Computed values

TlMgRhI6 (space group P312) by r2SCAN+D3(BJ)-ATM+SOC → formation energy -0.9 eV per atom
Ru3Ni (space group P-6m2, No. 187) by RPA@r2SCAN → formation energy 0.1 eV per atom
HfRuTi2N2 (space group Pm, No. 6) by r2SCAN+SOC → formation energy -1.1 eV per atom
HfTiO4 (space group I-4m2) by DFT-PBEsol → formation energy -3.3 eV per atom; vs measured: HfTiO4 (orthorhombic alpha-PbO2 type, disordered, Pbcn): formation enthalpy = -2034 kJ/mol (powder, 298 K, oxide-melt solution calorimetry with tabulated oxide enthalpies)